* Hf2Ni (space group I4/mcm): PET-OMat-S (machine-learned potential) volume 17.8 Å^3/atom [expt.: volume = 17.95 Å³/atom (diffraction)]
* WMoO6 (space group R3m, no. 160), at 4 GPa: revPBE0 theoretical direct band gap 4.254 eV